1. ruthenium diselenide (Pa-3, #205): revPBE a-axis length 6.026 Å [measured: a = 5.942 Å (powder, 300 K, synchrotron X-ray diffraction)]
2. TlAgTe2 (I-4m2): r²SCAN+rVV10 cohesive energy per atom 2.67 eV atom⁻¹
3. calcium iodide (P-3m1, #164): PBE V/N 46.9 Å^3/atom
4. rhombohedral LAO (R-3c, #167): revPBE+D3 calculated E_g^dir 4.10 eV [measured: band gap 5.6 eV (perovskite)]
5. Ba2GdInSe5 (Cmc21): optB86b-vdW ΔE_f -1.70 eV atom⁻¹
6. ErPdSb (F-43m): revPBE (remark: 4f levels left out) calculated energy band gap 0.21 eV [measured: band gap 0.28 eV (polycrystal, Arrhenius slope of high-temperature resistivity)]
7. spinel CoCr2O4 (Fd-3m): vdW-DF3-opt2 ΔE_f -1.80 eV atom⁻¹ [measured: formation enthalpy -1430 kJ/mol (298 K, thermochemical tables)]
8. magnetite (Fe3O4) (Fd-3m): rev-vdW-DF2 V/N 10.3 Å^3/atom [measured: volume 10.57 Å³/atom (diffraction)]